HISS predicts that a neutral O monovacancy (V_O) in ScMnAsO (P4/nmm, No. 129) (32-atom supercell) has a highest spin moment of any atom of 4.373 μ_B.

DFT (PBEsol) gives a (100)-oriented surface of LiFeN (lithium iron nitride) (Pmn21, No. 31) (4.3 Å thick) (remark: doubtful) a highest spin moment of any atom of 2.145 μ_B.

BEEF-vdW gives a neutral As vacancy (site 4 of 8) in GaAl3As4 (P3m1) (64-atom cell) a highest spin moment of any atom of 0.058 μ_B.

DFT (PBEsol) predicts that Re substituting for Mg in Mg2PN3 (Cmc21) (1 in 16) (remark: doubtful: two programs disagree under PBEsol) has a highest spin moment of any atom of 1.363 μ_B.

TASK predicts that Ca4IrO6 (R-3c) has a highest spin moment of any atom of 0.617 μ_B. Experiment gives it an ordered moment of 0.42 μB (for Ir, taking the moments' arrangement from a calculation, at 4 K, by neutron diffraction, on a powder).

WC gives α-BiFeO3 a highest spin moment of any atom of 3.755 μ_B. In experiments on it, the ordered moment is 4.11 μB (rhombohedrally distorted perovskite, single crystal, for Fe).

DFT-LDA predicts that a (110)-oriented surface of MoMnAs (molybdenum manganese arsenide) (F-43m, No. 216) (11.9 Å thick) has a highest spin moment of any atom of 2.731 μ_B.

EV93 predicts that a (11-20)-oriented surface of TlCrOsO6 (thallium chromium osmium oxide) (P312, No. 149) (5.1 Å thick) has a highest spin moment of any atom of 1.053 μ_B.